Ti₃Mo₃Al₄ (Amm2, No. 38)
functional: optB88-vdW
atomic volume: 16 Å3/atom

BaSrHfZrO6 (F-43m)
functional: GGA-PBE
atomic volume: 15 Å3/atom

B2 CoGa (Pm-3m)
functional: PET-MAD-S 1.6 (machine-learned potential)
atomic volume: 11 Å3/atom
measured: volume 11.98 Å³/atom (diffraction)

MgO (P4/nmm)
functional: r2SCAN+rVV10
atomic volume: 16 Å3/atom
measured: MgO (Fm-3m): volume 9.34 Å³/atom (diffraction)

Nb₃Mo₃PtAl (R3, No. 146)
functional: GGA-PBEsol
atomic volume: 16 Å3/atom

K2WO4 (C2/m), +0.8% biaxial strain in the (001) plane
functional: GGA-PBEsol
atomic volume: 18 Å3/atom
measured: unstrained K2WO4 (C2/m): volume 18.36 Å³/atom (diffraction)

Nb5C6 (P63/mcm)
functional: r2SCAN meta-GGA
atomic volume: 12 Å3/atom

MgLu₂Al (Fm3̄m, No. 225)
functional: r2SCAN+rVV10
atomic volume: 23 Å3/atom